DFT results

r2SCAN+rVV10 predicts that B1 gadolinium(III) nitride has a cell volume per atom of 15.2 A^3/atom. Experiment gives it a volume of 15.62 Å³/atom (diffraction). r2SCAN+rVV10 predicts that a (001)-oriented surface of tetragonal magnesium germanium diarsenide (MgGeAs2) (space group I-42d) has an E_surf of 0.93 J/m2. LDA predicts that a dilute Cr solute in Ti5N2 (space group C2/c) has an enthalpy of solution of Cr of 0.88 eV, an enthalpy of dissolution per Cr atom at saturation of 1.05 eV and a Cr impurity relaxation volume Ω_rel of -4.7 Å³. r²SCAN predicts that orthorhombic InMg2AgS4 (space group Pmn2_1) has a bulk modulus B of 59 GPa. r2SCAN+rVV10 predicts that the (100) surface of Nb2Pd3Se8 (space group Pbam) has an E_surf of 0.39 J/m2. the study of doping limits (r2SCAN, against HSE06's band edges) predicts that LiBaSb (space group P63/mmc) has an n-type pinning energy below the CBM of -0.47 eV. r²SCAN predicts that orthorhombic NiFeSi (space group Pnma) has a cell volume per atom of 11.4 A^3/atom. r²SCAN gives a (221)-oriented surface of L12 Pt3Mn (space group Pm-3m) a WF of 4.92 eV.